BaSc2Hf2N5 [R-3m] by r2SCAN meta-GGA => net spin moment 0.00 μB per atom
ReNiSiP [P6<sub>3</sub>mc, #186] by r2SCAN meta-GGA => net spin moment 0.00 μB per atom
calcium tungstate [I4<sub>1</sub>/a, #88] by HSE06 hybrid DFT => net spin moment 0.00 μB per atom
Mg<sub>3</sub>Be<sub>10</sub>N<sub>8</sub> [P-3m1, #164] by r2SCAN meta-GGA => net spin moment 0.00 μB per atom
Mn<sub>3</sub>AlC [Cmcm, #63] by r2SCAN meta-GGA => net spin moment 1.62 μB per atom; vs experimental value: Mn3AlC (Pm-3m): net moment 0.72 μB/atom (extrapolated to 0 K, from the saturation magnetisation, on an induction-melted alloy)
Li<sub>2</sub>GdHfNb<sub>20</sub>O<sub>32</sub> [P1, #1] by r2SCAN meta-GGA => net spin moment 0.00 μB per atom
Hf<sub>4</sub>C<sub>3</sub>O<sub>2</sub> [P-3m1, #164] by r2SCAN meta-GGA => net spin moment 0.00 μB per atom
Pt<sub>5</sub>Al [P-62m, #189] by r2SCAN meta-GGA => net spin moment 0.00 μB per atom
Mn<sub>5</sub>AlB<sub>6</sub> [P2<sub>1</sub>/m, #11] by r2SCAN meta-GGA => net spin moment 0.78 μB per atom
Sr<sub>6</sub>Pb<sub>12</sub>(OH)<sub>4</sub>S<sub>15</sub>Br<sub>2</sub> [C2/m, #12] by vdW-DF3-opt2 => net spin moment 0.00 μB per atom
Ca<sub>8</sub>Mg<sub>7</sub>Ge<sub>9</sub>O<sub>32</sub> [P1, #1] by r2SCAN meta-GGA => net spin moment 0.00 μB per atom
sodium tetratitanate [P2<sub>1</sub>/m, #11] by r2SCAN meta-GGA => net spin moment 0.00 μB per atom